DFT results

Compound & Space group & Method & Lattice constant a [Å] & Lattice constant c [Å] & measured \\
\hline
Co3S2Sn2 & R-3m, rhombohedral & DFT (PBEsol) & 5.293 & 12.97 & a = 5.366, c = 13.173 Å (powder X-ray diffraction) \\